First-principles data

Task: estimate the GW (G₀W₀@r²SCAN) result for gamma-InSe (R3m).
Answer: calculated smallest direct gap 1.417 eV
In the lab, it shows a smallest direct gap of 1.35 eV (rhombohedral).

Q: What does DFT (r2SCAN) give for ZnNbVO6 (Cm)?
A: The hole mass (harmonic mean over directions) is 1.552 m_e.

Q: What does DFT (PBEsol) give for CsRbCdNiF6 (F-43m) (spins alternating (001) planes)?
A: The largest spin moment on one atom is 1.653 μB and the energy relative to the ferromagnetic start is -16.23 meV per Ni atom.

Task: estimate the r²SCAN+rVV10 result for rhombohedral graphite (C).
Answer: calculated band gap 0.00 eV
Experimentally, C (diamond, Fd-3m) has a band gap of 5.47 eV.

Task: estimate the rVV10 result for C<sub>2</sub>H<sub>8</sub>IN (C2/m) (pressure: 4.5 GPa) (remark: without LO-TO splitting).
Answer: top optical phonon 3095 cm⁻¹

Q: What does WC give for HfCr<sub>4</sub>Al<sub>3</sub> (P4/mmm)?
A: The net moment is 1.20 μB per atom.

Task: estimate the rigid-ion Morse (force field) result for 2H-CuAlO2 (P63/mmc) (+1% biaxial strain in the (10-10) plane).
Answer: energy relative to the unstrained cell 3.192 meV/atom and mean in-plane stress, positive in tension 5.077 GPa

Q: What does PET-OMAD-S (machine-learned potential) give for Sn<sub>4</sub>GeSi<sub>3</sub> (P3m1) (pressure: 2 GPa)?
A: The volume is 26.0 Å³ per atom.

Q: What does DFT (r2SCAN) give for Sr<sub>6</sub>TaS<sub>8</sub> (Fm-3m)?
A: The energy of formation is -2.13 eV per atom.

Q: What does HSE06+D3(BJ) give for C<sub>6</sub>H<sub>12</sub>Te<sub>2</sub> (P-1)?
A: The calculated band gap is 1.53 eV.

Task: estimate the hybrid DFT (HSE06) result for PbZn<sub>2</sub>Se<sub>2</sub>Te (P3m1).
Answer: mean electron mass 0.70 electron masses

Task: estimate the BEEF-vdW result for Cu<sub>2</sub>CoSn (F-43m) (at the lattice parameters of Au<sub>2</sub>CoSn).
Answer: net moment 0.39 μB per atom

Q: What does DFT (r2SCAN) give for Ru<sub>4</sub>Ag<sub>2</sub>CuNi<sub>5</sub> (Cm) (44% unlike-species pairs, Cm ordering)?
A: The net moment is 0.93 μB per atom.

Q: What does MACE-MPA-0 (machine-learned potential) give for In<sub>3</sub>NbO<sub>7</sub> (C222<sub>1</sub>)?
A: The lowest optical phonon at the zone centre (negative if imaginary) is -89.61 cm⁻¹.

Task: estimate the DFT (r2SCAN) result for Sc<sub>2</sub>V<sub>2</sub>AsP<sub>3</sub>O<sub>16</sub> (Cm) (ferromagnetic).
Answer: volume 11.5 Å³ per atom

Q: What does DFT (PBEsol) give for Nb<sub>3</sub>Ni<sub>4</sub> (I4/mmm)?
A: The volume is 13.5 Å³ per atom.

Task: estimate the DFT (r2SCAN) result for CaCuFeGe<sub>2</sub> (I-4m2) ((001) biaxial strain, ε<sub>∥</sub> = +2.4%, ε<sub>⊥</sub> = 0) (remark: not the ground state).
Answer: density of states within about 0.2 eV of the Fermi level 0.461 states/eV per atom, spin polarisation near the Fermi level -26.54 %, largest spin moment on one atom 2.814 μB, energy relative to the unstrained cell 8.532 meV/atom and mean in-plane stress, positive in tension 3.548 GPa

Task: estimate the mBJ result for PdGeS (Pca2<sub>1</sub>) (+1.5% isotropic strain within the (010) plane).
Answer: onset of strong absorption (10 per μm) 1.012 eV, reflectance at 589 nm 52.79 %, refractive index at 589 nm 4.800, extinction coefficient at 589 nm 2.652, refractive index at 193 nm 1.412 and extinction coefficient at 193 nm 1.699

Q: What does DFT (r2SCAN) give for half-Heusler TiPtSn (F-43m)?
A: The bulk modulus is 151 GPa.

Q: What does DFT (r2SCAN) give for BiSb<sub>3</sub>S<sub>3</sub> (R-3m) ((0001) biaxial strain, ε<sub>∥</sub> = +2%, ε<sub>⊥</sub> = 0)?
A: The density of states within about 0.4 eV of the Fermi level is 0.086 states/eV per atom.

Task: estimate the DFT (PBEsol) result for BaTa<sub>4</sub>C<sub>6</sub> (P4/mmm) (uniaxial [110] strain of +2%).
Answer: density of states within about 0.4 eV of the Fermi level 0.551 states/eV per atom, energy relative to the unstrained cell 1.633 meV/atom and uniaxial stress, positive in tension 1.774 GPa

Task: estimate the SevenNet-l3i5 (machine-learned potential) result for Co<sub>3</sub>Ni<sub>5</sub>Ge<sub>4</sub> (P3m1).
Answer: lowest optical phonon at the zone centre (negative if imaginary) 46.96 cm⁻¹

Task: estimate the PET-OMat-S (machine-learned potential) result for W (Fd-3m) (+0.75% isotropic strain within the (001) plane).
Answer: volume 16.9 Å³ per atom
Measurements on unstrained W (Im-3m) find a volume of 15.85 Å³/atom (diffraction).

Q: What does PBEsol+U give for Ba<sub>2</sub>FePbO<sub>6</sub> (Fm-3m) (pressure: 6 GPa) (remark: not the ground state)?
A: The net moment is 0.40 μB per atom.

Task: estimate the r²SCAN+D4 result for BSe (R-3m).
Answer: mean electron mass 0.34 electron masses

Q: What does DFT (PBEsol) give for Lu4CO3 (Cmmm) (-3% biaxial strain in the (001) plane)?
A: The density of states within about 0.2 eV of the Fermi level is 0.238 states/eV per atom, the energy relative to the unstrained cell is 28.19 meV/atom and the mean in-plane stress, positive in tension is -11.76 GPa.

Q: What does LAK give for Rb<sub>2</sub>CdGeSe<sub>4</sub> (I-4)?
A: The calculated band gap is 2.25 eV.

Q: What does DFT (PBEsol) give for Ru4IrRhSi2 (P-4m2)?
A: The calculated band gap is 0.00 eV.

Q: What does HLE17 give for RuAgF6 (R-3)?
A: The net moment is 0.38 μB per atom.

Task: estimate the SevenNet-l3i5 (machine-learned potential) result for Fe<sub>2</sub>Ag<sub>3</sub>Ge (P6<sub>3</sub>/mmc).
Answer: elastic constant C44 20.59 GPa, Poisson's ratio (Hill average) 0.399, longitudinal speed of sound in a polycrystal 3.290 km/s, transverse speed of sound in a polycrystal 1.351 km/s and elastic Debye temperature 177.2 K

Task: estimate the MACE-MPA-0 (machine-learned potential) result for Fe<sub>3</sub>GaSn<sub>2</sub> (P6/mmm) (remark: not the ground state).
Answer: volume 17.0 Å³ per atom

Q: What does GAM give for LiNbRuGe (F-43m)?
A: The elastic constant C44 is 124.3 GPa, the Poisson's ratio (Hill average) is 0.267, the longitudinal speed of sound in a polycrystal is 5.918 km/s, the transverse speed of sound in a polycrystal is 3.335 km/s and the elastic Debye temperature is 457.5 K.